How well do first-principles methods describe C18H22N4O4 (P-1)?

Volume: calculated: r2SCAN+rVV10 8.63 Å³/atom | expt.: 9.08 Å³/atom (120 K, diffraction); 9.19 Å³/atom (120 K, diffraction)